First-principles data

[PBEsol] AcRhH₆ (actinium rhodium hydride) (R3̄m), (0001) in-plane biaxial strain of -3%, no out-of-plane cell relaxation (remark: without LO-TO splitting): highest-frequency Γ mode without LO–TO splitting = 1966 cm^-1
[PET-OMat-S (machine-learned potential)] CrNbWN₃ (chromium niobium tungsten nitride) (P3m1) (remark: not the ground state; without LO-TO splitting): highest-frequency Γ mode without LO–TO splitting = 627 cm^-1
[r2SCAN+D3(BJ)-ATM] Sn₂OFBr (Cmme), shear strain of +3.6% between the [010] and [001] directions (remark: without LO-TO splitting): highest-frequency Γ mode without LO–TO splitting = 430 cm^-1
[PBEsol] HfZrRh4 (F-43m) (remark: without LO-TO splitting): highest-frequency Γ mode without LO–TO splitting = 321 cm^-1
[r2SCAN] AgY₂AsTe₂ (I4̄m2) (remark: without LO-TO splitting): highest-frequency Γ mode without LO–TO splitting = 198 cm^-1
[MACE-MPA-0 (machine-learned potential)] Pb4Bi2O (I4/mmm), on the lattice of Ca4Bi2O (remark: without LO-TO splitting): highest-frequency Γ mode without LO–TO splitting = 217 cm^-1
[rVV10] CdI2-type hafnium diselenide (remark: without LO-TO splitting): highest-frequency Γ mode without LO–TO splitting = 206 cm^-1
[MACE-MPA-0 (machine-learned potential)] WMo₂Cr intermetallic (F4̄3m), (001) in-plane biaxial strain of -2.25%, no out-of-plane cell relaxation (remark: without LO-TO splitting): highest-frequency Γ mode without LO–TO splitting = 292 cm^-1
[r2SCAN] ordered Ge₀.₂₅Si₀.₇₅ (C2/m) (remark: without LO-TO splitting): highest-frequency Γ mode without LO–TO splitting = 507 cm^-1; vs experiment: Ge0.25Si0.75 (diamond-type random alloy, Fd-3m): highest zone-centre phonon = 502 cm⁻¹ (film, 300 K, Raman scattering)
[AM05] SrAuP (strontium gold phosphide) (P6̄m2) (remark: without LO-TO splitting): highest-frequency Γ mode without LO–TO splitting = 233 cm^-1
[r2SCAN] Zn₃Cd₂HgTe₆ (zinc cadmium mercury telluride) (P3m1) (remark: without LO-TO splitting): highest-frequency Γ mode without LO–TO splitting = 191 cm^-1
[r2SCAN] Ga4BAs4Sb (R3m) (remark: without LO-TO splitting): highest-frequency Γ mode without LO–TO splitting = 618 cm^-1
[PBEsol] foordite tin niobate, uniaxial strain ε = -3.6% along [100] (remark: without LO-TO splitting): highest-frequency Γ mode without LO–TO splitting = 877 cm^-1
[PBEsol] Cr₃Al intermetallic (Fm3̄m) (remark: doubtful; without LO-TO splitting): highest-frequency Γ mode without LO–TO splitting = 384 cm^-1
[PBEsol] IrCo₂Al₃ intermetallic (Cmmm) (remark: without LO-TO splitting): highest-frequency Γ mode without LO–TO splitting = 400 cm^-1
[PET-MAD-S 1.6 (machine-learned potential)] MgCdZn2S4 (R3m) (remark: without LO-TO splitting): highest-frequency Γ mode without LO–TO splitting = 389 cm^-1